Computed values

rhombohedral ordered Pb₂NBr₀.₅I₀.₅ (space group R3̄m) | r²SCAN-L | mean density of states in a window of roughly ±0.2 eV centred on EF 0.109 states/eV per atom
GaAlAs2 (space group P3m1) | r²SCAN+SOC | conduction-band effective mass 0.13 m₀
A15 niobium-three-tin, (001) in-plane biaxial strain of +1% | PBEsol | mean atomic volume 18 Å³ per atom; vs measured: unstrained Nb3Sn (Pm-3n): volume = 18.49 Å³/atom (diffraction)
tetragonal ScCu₂Co (space group P4/mmm) | r2SCAN | mean density of states in a window of roughly ±0.2 eV centred on EF 0.204 states/eV per atom | mean Fermi velocity ⟨vF⟩ 4.013 10⁵ m/s
triclinic C₁₄H₁₀N₄O₄ (space group P1̄), -1.6% strain applied along the [100] axis | rVV10 | mean atomic volume 10 Å³ per atom; vs measured: unstrained C14H10N4O4 (P-1): volume = 10.53 Å³/atom (298 K, diffraction)
tetragonal Co₅AlCu (space group I4mm), using the Co₅NiCu cell parameters | HSE06 | calculated Eg 0.0 eV
monoclinic Mg₂SnCdTe₄ (space group C2/m) | PBEsol | bulk elastic modulus 51 GPa
tetragonal Ta₃Cu₅ (space group P4/mmm) | MACE-MPA-0 (machine-learned potential) | mean atomic volume 14 Å³ per atom
monoclinic ordered In₀.₆Al₀.₄Sb₀.₆As₀.₄ (space group Cm), (001) in-plane biaxial strain of -1% | r2SCAN | mean atomic volume 29 Å³ per atom
Ce3LuTe2SeS (space group Pm), on the lattice of La3LuTe2SeS | PBEsol | magnetic moment per atom 0.4 μ_B/atom
tetragonal Pb₃Hg₂S₄Se (space group I4̄m2), using the Cd₃Hg₂S₄Se cell parameters | revTPSS | hole conductivity effective mass (directional harmonic mean) 0.688 m₀
cubic CaMg (space group Pm3̄m) | rSCAN | mean density of states in a window of roughly ±0.2 eV centred on EF 0.849 states/eV per atom | mean Fermi velocity ⟨vF⟩ 6.140 10⁵ m/s
tetragonal Ta₅Mn₄Ni (space group P4/mmm), (001) in-plane biaxial strain of +1% | HSE06 | mean atomic volume 14 Å³ per atom
IrGe (space group P63mc) | vdW-DF-cx (remark: doubtful: it includes the strain energy of another functional's geometry) | energy relative to the Pnma phase 702.5 meV atom⁻¹
orthorhombic UAu₂ (space group Cmmm), (001) in-plane biaxial strain of +1% | HSE06 | calculated Eg 0.0 eV
cubic ScPb2TaO6 (space group Fm-3m) | RPA@r²SCAN | E_form -2.6 eV/atom